AlNbO3 [P-6m2] by QSGW => calculated E_gap 2.6 eV
ordered Rb0.5Li0.5Br [Cmcm] by DD-r2SCANH with spin-orbit coupling => calculated E_gap 7.3 eV
LiC5O4N2H3·H2O [P1] by HSE06+D3 => calculated E_gap 4.2 eV
MgZn3Ti2O8 [C2/c] by PBE0 => calculated E_gap 4.3 eV
SrCo2P2 [I4/mmm] by DFT-PBEsol => calculated E_gap 0.0 eV
ScOI [Pmmn] by DD-RSH-CAM with spin-orbit coupling => calculated E_gap 4.3 eV
BaIBr [P4/nmm] by DFT-r2SCAN => calculated E_gap 4.0 eV; vs experiment: BaIBr (Pnma): optical gap = 5.3 eV (78 K)
Ca3Mg3Te2O12 [R3] by DFT-HSE06 => calculated E_gap 4.8 eV